According to PBEsol+U+V (U and V by linear response), Ni7O8 (space group Fm-3m) (element: Ni) has a largest moment of an atom by PBEsol+U+V of 1.68 μB.
According to r2SCAN+U, VMgLiF₇ (space group C222₁) has a volume of 11 Å³/atom.
At the r2SCAN+rVV10 level, VKrF4 (space group P4/mbm) shows a largest atomic moment of 0.74 μB, a magnetisation of 0.00 T and a lead of parallel spins over the best other order of -13.8 meV per magnetic atom.
At the r2SCAN+rVV10 level, BiBa₃N (space group P6₃/mmc) shows a bulk modulus of 29 GPa.
At the r2SCAN+rVV10 level, AgAl2Cl8 (space group C2/m) (remark: the magnetic order is undecided) shows a net magnetic moment of 0.0 μB/atom.
At the HSE06 level, CoK₂O₃ (space group C2/m) shows a net magnetic moment of 0.0 μB/atom.
According to r²SCAN, Re₄LaB₄ (space group P4₂/n) has a density of 12.96 g/cm³, an energy above competing phases of 38 meV/atom, a cohesive energy of 6.90 eV/atom and a states at Fermi level of 0.47 per eV per atom.
At the r2SCAN+rVV10 level, SrAu2O4 (space group I41/a) shows a formation energy of -1.3 eV/atom.
At the HSE06 level, VTlF₆ (space group R-3) shows a calculated least direct gap of 2.82 eV.
At the PBE level, Ga₆FeY₂ (space group Fm-3m) shows a density of 6.56 g/cm³, an energy above competing phases of 15 meV/atom, a cohesive energy of 3.73 eV/atom and a states at Fermi level of 0.52 per eV per atom.
At the r²SCAN level, HgPt₂Pd (space group R-3m) (no spin) shows a shear modulus of 42 GPa and a Young's modulus of 117 GPa.
At the r2SCAN+rVV10 level, Ga₃BaTe₄ (space group R-3m) shows a volume of 36 Å³/atom.
According to r2SCAN+rVV10, Pd₃Ni₂Na₂S₆ (space group Immm) has a net magnetic moment of 0.0 μB/atom.
According to r²SCAN, NiRuSe4 (space group P21/c) has a volume of 18 Å³/atom.
According to r2SCAN+U, MoYF₆ (space group Fm-3m) has a largest atomic moment of 1.76 μB, a magnetisation of 0.00 T and a lead of parallel spins over the best other order of -1 meV per magnetic atom.
At the HSE06 level, α-NaFeO2 (space group R-3m) shows a volume of 11 Å³/atom. As measured, NaFeO2 (Pna21) has a volume of 13.60 Å³/atom (diffraction).